Formula; Space group; Functional; Mean atomic volume [Å³/atom]; lab value
Ba5BeTa24O66; P3; r2SCAN; 13.3; -
LiLa3CdO6; R-3c; r2SCAN; 13.6; -
W9Au3C8; P-6m2; r2SCAN; 11.8; -
AsP; Pnnm; r²SCAN+rVV10; 22.0; -
SrBON; P-1; HSE06; 12.8; SrBON (P21/c): volume 12.76 Å³/atom (diffraction)
Fe3InN; Pm-3m; r2SCAN; 12.1; -
TlPa3O8; R-3m; PBEsol; 14.8; -
NiCuZnGa; F-43m; r2SCAN; 12.2; -
BiRuO5; P1; r²SCAN+rVV10; 15.8; -
NbO2Cl; P4/n; r2SCAN; 20.5; -
Ti6Sn2H; I4/mmm; r2SCAN; 16.1; -
Mg2Ru; P-62m; r2SCAN; 16.8; -